PET-OMAD-S (machine-learned potential) run on PdSeS (space group Pca21) finished: mean atomic volume = 20 Å^3/atom
rVV10 run on PbSnSe2Te (space group R3m) finished: mean atomic volume = 30 Å^3/atom
PET-OMAD-S (machine-learned potential) run on PtNiSi2 (space group Pmn21) finished: mean atomic volume = 13 Å^3/atom
PBE+D3(BJ) run on SbVC2 (space group R3m) finished: mean atomic volume = 16 Å^3/atom
GGA-PBEsol run on In2GaAl2P5 (space group R3m) finished: mean atomic volume = 22 Å^3/atom
PET-MAD-S 1.6+D3(BJ) (machine-learned potential) run on ordered Ta0.25Nb0.75P (space group C2) finished: mean atomic volume = 16 Å^3/atom
PET-OMAD-S (machine-learned potential) run on CdAs (space group Pbca) finished: mean atomic volume = 23 Å^3/atom
MACE-MPA-0 (machine-learned potential) run on MnCoSb4 (space group P2/m) finished: mean atomic volume = 21 Å^3/atom
GGA-PBEsol run on geikielite (MgTiO3) (space group R-3) finished: mean atomic volume = 10 Å^3/atom [lab value: volume 10.26 Å³/atom (diffraction)]
MACE-MPA-0 (machine-learned potential) run on ZnAg3 (space group P63/mmc) finished: mean atomic volume = 17 Å^3/atom
MACE-MPA-0 (machine-learned potential) run on InBNP (space group P3m1) finished: mean atomic volume = 14 Å^3/atom
GGA-PBE run on MgCd2HgSe4 (space group Pmm2) finished: mean atomic volume = 29 Å^3/atom
GGA-PBEsol run on NbMo5 (space group Cmmm) finished: mean atomic volume = 16 Å^3/atom
GGA-PBEsol run on Sr2TiSnO6 (space group I4/m) finished: mean atomic volume = 13 Å^3/atom
MACE-MPA-0 (machine-learned potential) run on Mg2Zn5CdO8 (space group P1) finished: mean atomic volume = 13 Å^3/atom
GGA-PBEsol run on KNa3In4Te8 (space group P422) finished: mean atomic volume = 31 Å^3/atom
GGA-PBE run on Al7InN4P4 (space group Cm) finished: mean atomic volume = 16 Å^3/atom
GGA-PBEsol run on CoNiSi4 (space group R-3m) finished: mean atomic volume = 13 Å^3/atom
GGA-PBEsol run on InAlO3 (space group C2/m) finished: mean atomic volume = 12 Å^3/atom
SevenNet-0+D3(BJ) (machine-learned potential) run on LaY5Nb2O14 (space group C2/m) finished: mean atomic volume = 13 Å^3/atom
GGA-PBE run on Li2Al2Se3S (space group Pm) finished: mean atomic volume = 23 Å^3/atom
GGA-PBEsol run on Fe2Ni (space group Immm) finished: mean atomic volume = 11 Å^3/atom
MACE-MPA-0 (machine-learned potential) run on AgCuIn4 (space group I422) finished: mean atomic volume = 22 Å^3/atom
GGA-PBE run on NiAs-type NiS finished: mean atomic volume = 13 Å^3/atom [lab value: volume 13.60 Å³/atom (diffraction)]